First-principles data

With PBEsol+D3(BJ), we obtain for Ag2Cu3Se4 [P-43m] (+1.6% biaxial strain in the (001) plane) (remark: doubtful) an average DOS within approximately ±0.2 eV of the Fermi level of 0.729 states/eV per atom.

With GGA-PBEsol, we obtain for CdZn5SeTe5 [P3m1] (+2.4% biaxial strain in the (11-20) plane) a strain component in the direction normal to (11-20) of -1.768 %.

With GGA-PBE, we obtain for W3GaN [Pm-3m] a V/N of 13.9 Å3/atom.

With GGA-PBE, we obtain for CaNi4O8 [R-3m] (-3.6% biaxial strain in the (0001) plane) a net magnetization of 0.14 Bohr magnetons per atom.

With LDA, we obtain for Mn3Sn [I4/mmm] an average DOS within approximately ±0.2 eV of the Fermi level of 0.746 states/eV per atom, a ⟨v_F⟩ of 2.298 10⁵ m/s, a spin polarization near the Fermi level of -57.16 % and a largest single-site spin moment (m_max) of 2.747 μB. Experimentally, Mn3Sn (P63/mmc) has an ordered moment of 3 μB (for Mn, by neutron diffraction).

Calculations on anti-Ruddlesden-Popper Ca4Sb2O (-2% biaxial strain in the (001) plane) with PET-OMat-S (machine-learned potential) (remark: without LO-TO splitting) yield a highest phonon wavenumber at q = 0 (without LO–TO splitting) of 369 cm-1.

Calculations on TiCrAlC [P3m1] (-3% uniaxial strain along [0001]) with SevenNet-0 (machine-learned potential) yield a strain energy of 6.251 meV atom⁻¹ and a σ_uniaxial (tensile > 0) of -5.152 GPa.

With r2SCAN+SOC, we obtain for a sheet of InGaS2 a computed smallest direct gap of 2.436 eV.

With GGA-PBEsol, we obtain for Zn3SSe2 [P3m1] (+0.5% uniaxial strain along [1-100]) an a-axis lattice constant of 3.934 Å, a c of 9.600 Å, a crystal density of 5.002 g/cm^3, an average distance from each atom to its closest neighbor of 2.379 Å, a shortest Zn–neighbor distance in the first coordination shell of 2.321 Å and a first-shell Zn bond distance (max.) of 2.444 Å.

With PET-MAD-S 1.6 (machine-learned potential), we obtain for KAsTe2 [P4/mbm] a formation energy per atom of -0.33 eV atom⁻¹.

Calculations on ordered In0.5Ga0.5Se [P-6m2] with PET-OMat-S+D3(BJ) (machine-learned potential) yield a V/N of 26.9 Å3/atom.

Calculations on W3ReO12 [P4/mmm] with GGA-PBEsol yield a crystal density of 7.045 g/cm^3, an average distance from each atom to its closest neighbor of 1.890 Å, an a-axis lattice constant of 7.597 Å, a c of 3.797 Å and a mean bond length between the Re site and its 6 nearest neighbours of 1.884 Å.

Calculations on Zn6S5Se [P3m1] with GGA-PBE yield a formation energy per atom of -0.80 eV atom⁻¹.

With WC, we obtain for ordered Ga0.75Al0.25N [P3m1] a computed smallest direct gap of 2.391 eV. Measurements on Ga0.75Al0.25N (alloy, P63mc) find a band gap of 3.95 eV (film, 106 nm, 300 K, spectroscopic ellipsometry).

With EAM (force field), we obtain for TaCoCu [Imma] a wavenumber of the lowest-lying optical phonon at the Brillouin zone centre (negative if imaginary) of 62.17 cm-1.

With GGA-PBE, we obtain for Sr3Zr2SnO9 [P4/mmm] (at 4 GPa) a m_e* of 0.43 m₀.